Formula  Space group  Case  Theory  Remark  Result  experiment
B2AsPO8  I-4  -  PBEsol  -  density 3.186 g/cm³; mean distance to the nearest neighbour 1.496 Å; lattice constant a 6.286 Å; lattice constant c 13.48 Å; mean distance from the B site to its 4 nearest neighbours 1.470 Å  -
Ho2Co6As5  I4/mmm  -  PBE  -  volume 15.1 Å³ per atom  -
In2CuO4  Fd-3m, cubic  -  PBEsol  -  energy of formation -1.23 eV per atom  -
Al2CuRh  P4/mmm, tetragonal  (001)-plane biaxial strain: +2%  PBEsol  -  strain normal to the (001) plane -2.558 %  -
Ta3Sr2NaO10  P4/mmm, tetragonal  -  PBE  -  mean electron mass 0.42 electron masses  -
CoIr  R-3m, rhombohedral  -  LDA  not the ground state  net moment 0.69 μB per atom  -
InP  P6_3/mmc, hexagonal  -  PBE+D3(BJ)  -  volume 20.9 Å³ per atom  InP (F-43m): volume 25.03 Å³/atom (diffraction)
MgZnSe2  P63mc  +1.2% biaxial strain in the (0001) plane  PBE  without LO-TO splitting  top optical phonon 309 cm⁻¹  -